## palladium diantimonide (PdSb₂) (space group C2/c)
r²SCAN results
average volume per atom: 26.0 Å³ per atom
measured: PdSb2 (Pa-3): volume 22.51 Å³/atom (diffraction)

## ordered Ga₀.₈Al₀.₂Sb₀.₂As₀.₈ (space group I4̄m2)
SevenNet-l3i5 (machine-learned potential) results
softest optical mode frequency at q = 0 (negative if unstable): 50.83 cm⁻¹

## Ru4GeSi3 (space group R3), +2.4% uniaxial strain along [0001]
GGA-PBE results
remark: doubtful: the gap is so narrow that the bands may be crossed or inverted
calculated bandgap energy: 0.14 eV

## ordered ZnSn₀.₅Si₀.₅O₃ (space group R3)
rigid-ion Morse (force field) results
average volume per atom: 10.1 Å³ per atom

## cubic zirconium oxysulfide
PET-OMAD-S (machine-learned potential) results
average volume per atom: 15.2 Å³ per atom
measured: volume 15.40 Å³/atom (diffraction)

## IrCuAl (space group F4̄3m)
PET-OMat-S (machine-learned potential) results
remark: without LO-TO splitting
maximum zone-center phonon frequency (no LO-TO splitting): 270 cm⁻¹

## GeSi₅ (space group P3m1)
r²SCAN results
Voigt–Reuss–Hill shear modulus: 67.63 GPa
isotropic Young's modulus in the Voigt–Reuss–Hill (VRH) scheme: 163.4 GPa
elastic stiffness coefficient c11: 191.8 GPa
elastic stiffness coefficient c12: 49.07 GPa
elastic stiffness coefficient c13: 39.42 GPa

## Ge₂Si (space group C2/m), +1% biaxial strain in the (001) plane
Tersoff (force field) results
softest optical mode frequency at q = 0 (negative if unstable): 140.8 cm⁻¹

## CoNi4Si10 (space group R-3m), at 9 GPa
GGA-PBEsol results
cell parameter a: 3.732 Å
unit-cell parameter c: 45.70 Å
mass per unit volume: 5.194 g cm⁻³
average nearest-neighbor distance: 2.267 Å
d_min(Si–first shell): 2.230 Å
longest Si–X distance (X = first-shell neighbor): 2.632 Å

## CaCdZn₁₀ (space group P6/mmm), +3.6% uniaxial strain along [11-20], other dimensions held
GGA-PBE results
calculated bandgap energy: 0.00 eV

## titanium nitride (TiN), +3% uniaxial strain along [001]
r²SCAN results
electronic DOS in a window of about ±0.2 eV centered on the Fermi energy: 0.422 states/eV per atom
mean magnitude of the group velocity on the Fermi surface: 7.060 10⁵ m/s
E(ε) − E(0): 12.16 meV per atom
uniaxial stress (tension positive): 14.03 GPa

## SnMgSiGeN₄ (space group Cm), +1% biaxial strain in the (001) plane
PET-OMAD-S (machine-learned potential) results
E(ε) − E(0): 2.050 meV per atom
average of the two in-plane principal stresses (tension taken as positive): 2.426 GPa